Computed values

crystal, symmetry, system, functional, remark, result, observed
downeyite (SeO2), -, (401) surface plane, r²SCAN+rVV10, perhaps lowered by a distortion, specific surface energy 0.47 J m⁻², -
orthorhombic MgSr2As2, "Ibam, orthorhombic", temperature: 300, Boltzmann equation in the hybrid HSE06, -, "average κL at 300 K (HSE06, BTE) 2.28 W m⁻¹ K⁻¹; smallest eigenvalue of κ_lat (HSE06, phonon BTE, T = 300 K) 1.83 W m⁻¹ K⁻¹; ratio of maximum to minimum directional lattice thermal conductivity at 300 K from the Boltzmann transport equation with HSE06 1.52; average fractional linewidth Γ/ω at T = 300 K from the HSE06 phonon BTE 1.96 %; relative weight of the Wigner coherence term in κ_lat at 300 K (BTE with the HSE06 hybrid functional) 7.31 %", -
triclinic CrVP4O14, "P1, triclinic", -, r²SCAN+U, -, volume 12.6 A^3/atom, -
orthorhombic Re2ThSi2, "Imma, orthorhombic", -, r²SCAN, -, lowest principal value of ρe-ph at 300 K from the r2SCAN functional 32.17 μΩ·cm, -
CaSc2Te4, C2/m, temperature: 300, r²SCAN+rVV10, -, lattice thermal conductivity κL in the c direction at 300 K from the phonon BTE with the r2SCAN functional 3.80 W m⁻¹ K⁻¹, -
hexagonal Sr3BO3P (11-20), "P63/mmc, hexagonal", -, r²SCAN, -, IP 3.32 eV, -
cubic Pt6ZrTb, "Fm-3m, cubic", -, r²SCAN, -, E_form -1.11 eV/atom, -
monoclinic Ba2K2O3, "C2/m, monoclinic", -, r²SCAN, -, shear modulus 16 GPa; elastic modulus (E) 42 GPa, -
hexagonal SnScH, "P-6m2, hexagonal", -, r²SCAN, -, shear modulus 52 GPa; elastic modulus (E) 128 GPa, -
tetragonal Ni4Fe (001), "I4/m, tetragonal", -, r²SCAN, -, work function 4.77 eV, Ni4Fe (Fm-3m): work function = 5 eV
monoclinic NaSbI4, "C2/m, monoclinic", -, HSE, -, calculated bandgap 2.02 eV, -
cubic In14Co7Zr9 (311), "Fm-3m, cubic", -, r²SCAN, perhaps lowered by a distortion, specific surface energy 1.38 J m⁻², -
CuAu-type In0.5Ga0.5P (112), -, -, r²SCAN+rVV10, -, specific surface energy 0.91 J m⁻², -
orthorhombic NbInBa4O8, "Cmmm, orthorhombic", -, HSE, -, total magnetic moment per atom 0.00 Bohr magnetons per atom, -
tetragonal AlIn2P3, "I-4m2, tetragonal", -, HSE, -, BTE-calculated κ_latt in the direction of easiest heat flow at 300 K (DFT-HSE06) 40.48 W m⁻¹ K⁻¹, -
orthorhombic Zn3Sr2O5 (105), "Immm, orthorhombic", -, r²SCAN, -, specific surface energy 0.86 J m⁻², -
hexagonal Ca3SbBO3, "P63/mmc, hexagonal", "gap: G0W0, wavelength: 589, thickness: 500", "r²SCAN with independent particles and G0W0's gap, at long wavelengths", -, long-wavelength refractive index (IPA) 2.16; long-wavelength birefringence in the independent-particle approximation 0.051, -
cubic Co4MnTi3, "Im-3m, cubic", -, r²SCAN, -, highest magnetic moment on any atom 3.41 μ_B; spontaneous magnetization 0.76 T; magnitude of the spin polarization at the Fermi level 78 %; energy change from FM to the most stable non-FM ordering 111 meV per magnetic atom, -
hexagonal ordered Zr0.5Ti0.5Pt3, "P63/mmc, hexagonal", -, r²SCAN, -, "plasma frequency anisotropy ωp,mid/ωp,max along the principal axes 0.59; α_sol (flat surface) 42 %; T_vis (daylight, 200 nm thick film) 0.00 %; localized surface plasmon resonance quality factor −ε1/ε2 at 555 nm 0.00; R at 555 nm 60 %; polarization-dependent reflectance difference (555 nm) 3 points", -
Ga3AlSe4, P63mc, -, r²SCAN+rVV10, -, volume 24.6 A^3/atom, -
monoclinic TiAg2O3, "C2/c, monoclinic", -, r²SCAN, -, total magnetic moment per atom 0.00 Bohr magnetons per atom, -
Ga4GeSb2Te, I-42m, -, "AMSET without the carriers' screening of phonons (r²SCAN's bands fitted to HSE06's, with spin-orbit coupling)", -, "thermoelectric power from AMSET for 10¹⁹ holes/cm³ at 600 K 319 μV/K; polar optical phonon scattering rate of holes in the pure crystal at 600 K 19.9 per ps; fraction of hole scattering due to polar phonons in the pure crystal at 600 K 80 %; ratio of the maximum p-type power factor along the best axis to the worst-axis power factor at the same carrier concentration (AMSET, 600 K) 1.1; electrical conductivity σ computed with AMSET for 10¹⁹ cm⁻³ hole doping at 600 K 216 S/cm", -
orthorhombic FeTaGe, "Pnma, orthorhombic", -, r²SCAN, -, highest magnetic moment on any atom 2.51 μ_B; spontaneous magnetization 0.00 T; magnitude of the spin polarization at the Fermi level 0.00 %; energy change from FM to the most stable non-FM ordering -44 meV per magnetic atom, -
rock-salt ScAs, "Fm-3m, cubic", -, r²SCAN, -, "minimum plasma frequency over polarization directions 2.60 eV; plasma frequency anisotropy ωp,mid/ωp,max along the principal axes 1; α_sol (flat surface) 58 %; T_vis (daylight, 10 nm thick film) 31 %; localized surface plasmon resonance quality factor −ε1/ε2 at 532 nm 0.00; R at 532 nm 42 %", -
YInO3, R-3, -, DD-RSH-CAM with spin-orbit coupling, -, calculated bandgap 5.80 eV, "YInO3 (P63cm): band gap = 3.8 eV (powder, diffuse reflectance edge)"
tetragonal ordered Mg0.25Zn0.75Se, "I-42m, tetragonal", -, HSE, -, calculated bandgap 2.68 eV, -
orthorhombic ZnLa3O, "Cmcm, orthorhombic", spin-orbit: if heavy, linear response in r²SCAN, -, λ 0.72, -
monoclinic Y3As2Te, "C2/m, monoclinic", -, r²SCAN, -, r2SCAN resistivity of a square wire of width 8 nm at 300 K 50.1 μΩ·cm, -
Mg2InSbN4, Pmn21, -, HSE, -, calculated bandgap 2.28 eV, -
monoclinic RuAg2F6, "C2/m, monoclinic", -, r²SCAN, -, E_form -1.67 eV/atom, -
TbAgO2, R-3m, -, r²SCAN, 4f levels left out, calculated bandgap 2.83 eV, -
tetragonal Zn2CdMgTe4, "I-42m, tetragonal", -, r²SCAN, -, ε_elec from r2SCAN 6.92, -